First-principles data

Ta2W3Mo3 in Pmm2, neutral W-on-Ta antisite (next to 4 Mo, 4 Ta and 6 W), 32-atom cell / HSE03 / electronic density of states near the Fermi level (within about 0.4 eV): 0.379 states/eV per atom
Al2Cd16Mg3Te21 in No. 8, two solute atoms far from each other / DFT-r2SCAN (remark: doubtful: the cell, or its vacuum, may be too small for this result) / defect–defect interaction energy (negative if attractive): 0.185 eV
SrCaPd4In2 in P-6m2, neutral Pd vacancy (11-fold site), 32-atom cell / DFT-HSE06 / electronic density of states near the Fermi level (within about 0.4 eV): 0.402 states/eV per atom
MgPd2Sr in No. 166, (11-20) facet, film thickness 6.8 Å / DFT-HSE06 / calculated band gap: 0.00 eV
LaOPZn in No. 129 / r²SCAN+rVV10 / calculated minimum vertical band gap: 0.870 eV [observed: band gap 1.5 eV (approximate)]
AlFeMnNb in No. 216 / mBEEF / electronic density of states near the Fermi level (within about 0.4 eV): 0.609 states/eV per atom / spin polarisation of the electronic states near the Fermi level: -26.20 % / largest on-site spin moment: 3.493 μ_B
As2La in No. 14, (001) facet, film thickness 20.3 Å / rSCAN (remark: doubtful: it includes the strain energy of another functional's geometry) / surface energy: 1.00 J/m^2
Cu2GeO3 in No. 9, Si_Ge defect, dopant: Si, 25% / HISS / calculated largest spacing between adjacent energy levels near the Fermi level: 2.842 eV / calculated highest occupied to lowest unoccupied eigenvalue gap: 2.842 eV
CrW3 in No. 225 / r²SCAN+rVV10 (remark: doubtful: it includes the strain energy of another functional's geometry) / formation energy from the elements: 0.13 eV per atom
V4MoMn5 in P4/mmm / DFT-PBEsol (remark: without LO-TO splitting) / maximum zone-center phonon frequency (no LO-TO splitting): 375 1/cm
PdZn7 in Fm-3m, neutral Pd-on-Zn antisite (next to 2 Pd and 10 Zn), 32-atom cell, Pd-rich / DFT-HSE06 (remark: doubtful: it includes the strain energy of another functional's geometry) / ΔEf: -1.98 eV
ordered Al1.5In0.5Se5 in No. 1 / HSE06+D3 / enthalpy of mixing ΔH_mix from the Cc end members In2Se5 and Al2Se5: 7.539 meV atom⁻¹
Ge4Mo2Si2W in No. 42, C_Ge defect (next to 4 Ge, 2 Mo, 1 Si and 3 W), dopant: C, 25% / optB88-vdW / electronic density of states near the Fermi level (within about 0.4 eV): 0.378 states/eV per atom
BiLa2N in No. 129, (100) facet, film thickness 11.9 Å / DFT-HSE06 / ionisation energy: 2.88 eV
Sb10Se3 in No. 166, Br_Se defect (6-fold site), 1/12 substitution / DFT (LDA) / electronic density of states near the Fermi level (within about 0.4 eV): 0.216 states/eV per atom
Al3NiSc3Si2 in No. 189, (10-10) facet, film thickness 5.7 Å / DFT-HSE06 / work function: 3.74 eV
Al5Co2 in No. 194, Ag_Co defect (12-fold site), 1/8 substitution / DFT-HSE06 / electronic density of states near the Fermi level (within about 0.4 eV): 0.220 states/eV per atom
Al3CuRh2 in No. 10 / DFT-HSE06 / calculated band gap: 0.00 eV
GeNiPd in No. 129, Au_Ni defect, 1/8 substitution / rev-vdW-DF2 / electronic density of states near the Fermi level (within about 0.4 eV): 0.330 states/eV per atom
CdZn2S2Se in R3m, (11-20) surface, 5.9 Å film / DFT (LDA) (remark: doubtful: it includes the strain energy of another functional's geometry) / surface energy: 0.46 J/m^2
InO3Y in No. 185, Gd_Y defect (site 2 of 2), 1/6 substitution / DSH / calculated largest spacing between adjacent energy levels near the Fermi level: 4.700 eV / calculated highest occupied to lowest unoccupied eigenvalue gap: 4.700 eV / net spin magnetisation per cell: 7 μ_B / largest on-site spin moment: 6.921 μ_B [observed: undoped InO3Y (P63cm): band gap 3.8 eV (powder, diffuse reflectance edge)]
MoTa2 in No. 164, (10-10) facet, film thickness 11.9 Å / r²SCAN+SOC (remark: doubtful: it includes the strain energy of another functional's geometry) / surface energy: 2.97 J/m^2
Ag2TcBr6 in R-3, sheet, 2 layers / optB88-vdW / calculated band gap: 0.00 eV
As3In6P2Sb in No. 5, neutral Sb_P defect (site 1 of 2), relative to the pure elements, supercell of 36 atoms / DFT (LDA) (remark: doubtful: it includes the strain energy of another functional's geometry) / ΔEf: 0.13 eV